DFT results

| crystal | space group | case | measured | functional | remark | volume per atom [Å³ per atom] |
|---|---|---|---|---|---|---|
| orthorhombic LuAlGeO5 | Amm2 | pressurized to 6 GPa | - | PET-OMAD-S+D3(BJ) (machine-learned potential) | - | 11.2 |
| orthorhombic InGaSeTe | Ima2 | -1% biaxial strain parallel to (001) | - | MACE-MPA-0 (machine-learned potential) | - | 29.2 |
| cubic Si3P4 | I-43d | - | - | PET-OMat-S (machine-learned potential) | - | 18.8 |
| monoclinic CaMnSSe | Cm | +0.8% uniaxial strain parallel to [100] | - | PET-OMat-S (machine-learned potential) | - | 21.8 |
| rutile VO2 | - | pressurized to 5 GPa | VO2 (P42/mnm) at ambient pressure: volume = 9.77 Å³/atom (diffraction) | r²SCAN | - | 9.5 |
| hexagonal MoSi2 | P6/mmm | - | MoSi2 (I4/mmm): volume = 13.42 Å³/atom (diffraction) | PBE+D2 | - | 13.7 |
| Pt3Au2CuSn6 | P-3m1 | - | - | revPBE | - | 22.0 |
| tetragonal MgZnO2 | P-4m2 | -0.8% biaxial strain parallel to (110) | - | PET-OMat-S (machine-learned potential) | - | 12.2 |
| tetragonal HgZrO2Se | P4/mmm | - | - | MACE-MPA-0 (machine-learned potential) | - | 19.3 |
| tetragonal CdPbO2 | P4mm | - | - | rev-vdW-DF2 | - | 17.8 |
| zinc-blende HfC | - | - | - | optB88-vdW | - | 16.0 |
| tetragonal ZrTi3O8 | P-4m2 | -1.2% biaxial strain parallel to (110) | - | rigid-ion Morse (force field) | - | 12.1 |
| B1 LaTe | - | - | volume = 33.22 Å³/atom (diffraction) | rVV10 | - | 35.0 |
| 3R-MoS2 | R3m | +0.75% biaxial strain in the (0001) plane | unstrained MoS2 (R3m): volume = 17.73 Å³/atom (diffraction) | GFN1-xTB (tight binding) | doubtful: it relaxed to a cell whose proportions differ from the given one's by over 8% | 18.0 |
| K2AgAlCl6 | Fm-3m | - | - | LDA | - | 23.2 |
| orthorhombic tridymite (SiO2) | C2221 | - | volume = 15.08 Å³/atom (diffraction) | RPBE | - | 16.1 |